First-principles data

- MnCo2FeN (space group P4/mmm): PBEsol (remark: without LO-TO splitting) highest zone-center phonon frequency 624 cm⁻¹
- trigonal hafnium tin sulfide (Hf2Sn3S10) (space group P-3m1): rVV10 lowest optical phonon at the zone centre (negative if imaginary) 13.94 cm⁻¹
- tetragonal Zr-In-Ga compound ZrIn2Ga (space group I4/mmm), at 1.5 GPa: r2SCAN lowest optical phonon at the zone centre (negative if imaginary) 89.62 cm⁻¹
- tetragonal hafnium orthosilicate (space group P4/nbm): r2SCAN formation energy -3.31 eV per atom [lab value: HfSiO4 (I41/amd): formation enthalpy = -2050 kJ/mol (powder, 298 K, drop solution calorimetry)]